LiCrGe2O6 in C2/c, #15 by r2SCAN+rVV10 => maximum spin magnetic moment on a single atom 2.510 μB [measured: LiCrGe2O6 (P21/c): ordered moment = 2.33 μB (for Cr)]
Cs2RuCl6 (110) in Fm-3m, #225, 14.3 Å film by r2SCAN+D3(BJ) => valence band maximum below the vacuum level 5.94 eV
SrBi2TiO6 in R3, N substituting for O (2-fold site), 8.33% N by rMS-RPBEl => computed largest eigenvalue gap in the neighborhood of the Fermi level 2.327 eV, computed HOMO-LUMO energy gap ΔEHL 0.000 eV
Ba2AuN (11-20) in R3m, #160, 6.0 Å film by HISS => computed electronic band gap 1.23 eV
HfZr2S6 in P-31m, #162, isolated sheet, 1 layer by HLE17 => conduction band minimum below the vacuum level 6.54 eV
Ti4N3 in I4/mmm, neutral Ti vacancy (5-fold site), 35-atom cell, Ti-rich by DFT (PBEsol) => energy of formation 4.59 eV
BaIrGa2 in P6_3/mmc, #194, lead on the gallium site (Pb_Ga), 1 in 16 by HSE06 hybrid DFT => substitution energy E_sub 0.59 eV
Mg4YAg in Pmma, #51 by AM05 => density of electronic states g(E) within roughly 0.4 eV on either side of the Fermi level 0.513 states/eV per atom
TiMo3 (010) in Immm, #71, 6.6 Å film by BEEF-vdW => density of electronic states g(E) within roughly 0.2 eV on either side of the Fermi level 1.327 states/eV per atom
Rb2MnHgCl6 (100) in Fm-3m, #225, 10.8 Å film by r2SCAN+rVV10 (remark: not the ground state) => total magnetic moment per atom 0.50 Bohr magnetons per atom
Rb3OI in P6_3/mmc, #194, sulfur on the iodine site (S_I), 1 in 6 by DFT (PBEsol) => computed largest eigenvalue gap in the neighborhood of the Fermi level 1.159 eV, computed HOMO-LUMO energy gap ΔEHL 0.000 eV
LaCu3S3 in R-3, Se substituting for S, 1 in 12 by r2SCAN meta-GGA => substitution energy E_sub 0.36 eV
Ag8Al3 in C2/m, (100) surface, 8.8 Å film by r2SCAN meta-GGA => density of electronic states g(E) within roughly 0.2 eV on either side of the Fermi level 0.315 states/eV per atom
BaVF6 in R-3, (11-20) surface, 7.4 Å film by WC (remark: doubtful: the gap is so narrow that the bands may be crossed or inverted) => computed electronic band gap 0.07 eV
Ca2CdAsSb (100) in Cmc2_1, #36, 8.8 Å film by WC => computed electronic band gap 0.72 eV
CaZn3Ga in I4mm, Sn substituting for Ga, 1 in 5 by r2SCAN meta-GGA => lattice constant a 4.207 Å, c 10.76 Å, mean distance between the dopant and its 5 nearest neighbours 2.693 Å, lattice volume change on a per-atom basis 2.165 %
chalcopyrite-type ZnGeP2, selenium on the germanium site (Se_Ge), 6.25% Se by r2SCAN meta-GGA => lattice constant a 5.458 Å, c 10.77 Å, mean distance between the dopant and its 4 nearest neighbours 2.517 Å, lattice volume change on a per-atom basis 0.796 %
NbOBr3 in P-42_1m, #113, selenium on the bromine site (Se_Br) (1-fold site), 1 in 24 by r2SCAN+D3(BJ) (remark: doubtful) => computed largest eigenvalue gap in the neighborhood of the Fermi level 0.790 eV
gamma-TeO2 (100), 6.4 Å film by HSE06 hybrid DFT => computed electronic band gap 3.76 eV [measured: bulk TeO2 (amorphous): optical gap = 3.37 eV]
Ag8Cu (0001) in P-31m, #162, 13.9 Å film by BEEF-vdW (remark: doubtful: it includes the strain energy of another functional's geometry) => surface energy σ 0.77 J/m²
Ti3Zn3N in Fd-3m, #227, molybdenum on the titanium site (Mo_Ti), 1 in 12 by DFT-LDA => density of electronic states g(E) within roughly 0.4 eV on either side of the Fermi level 0.670 states/eV per atom
HfPo (10-10) in P6_3/mmc, #194, 12.8 Å film by r2SCAN+SOC (remark: doubtful: the cells may differ in a second way, such as a distortion that only some of them made, so their differences needn't come from the stated change) => workfunction 3.55 eV
Sn4PtS9Se in Cm, #8, isolated sheet, 2 layers by optB86b-vdW (remark: doubtful) => valence band maximum below the vacuum level 6.61 eV
Zn3Ga2Se6 in R3, #146, neutral gallium vacancy (V_Ga) (site 2 of 2), 44-atom cell by TASK (remark: doubtful: the moment doesn't fit the electron count, so bands are partly filled on this k-mesh) => total spin moment ms of the cell 1.289 μB, maximum spin magnetic moment on a single atom 0.221 μB
MgCd4Zn3O8 in P3m1, #156, neutral interstitial cadmium (Cd_i), 48-atom cell, from the pure elements by r2SCAN meta-GGA => energy of formation 2.31 eV
HfTi2GeO8 in Pm by DD-PBE0 => computed largest eigenvalue gap in the neighborhood of the Fermi level 5.580 eV, computed HOMO-LUMO energy gap ΔEHL 5.580 eV
Sr3Pt7Au2 in C2/m, #12, cadmium on the gold site (Cd_Au), 1 in 6 by BEEF-vdW => density of electronic states g(E) within roughly 0.4 eV on either side of the Fermi level 0.511 states/eV per atom
WCo4Rh4 in Cm, #8 by r2SCAN meta-GGA => average distance from Rh to its 12 nearest neighbors 2.639 Å, average distance from Co to its 12 nearest neighbors 2.629 Å
Co2NiCu3Al6 in P1, #1, lithium on the copper site (Li_Cu) (site 2 of 3), 1 in 9 by HSE12 (remark: doubtful) => total spin moment ms of the cell 7.592 μB
V4Al5 in I4/mmm, (001) surface, 5.3 Å film by DFT-LDA (remark: doubtful: it includes the strain energy of another functional's geometry) => surface energy σ 2.03 J/m²
Mg5Ta3N8 in R-3m by SCAN+rVV10 => density of electronic states g(E) within roughly 0.4 eV on either side of the Fermi level 0.153 states/eV per atom
RhPdBi4 in P4/mmm, Cd substituting for Bi, 1 in 16 by r2SCAN+rVV10+SOC (remark: doubtful: it includes the strain energy of another functional's geometry) => substitution energy E_sub 0.10 eV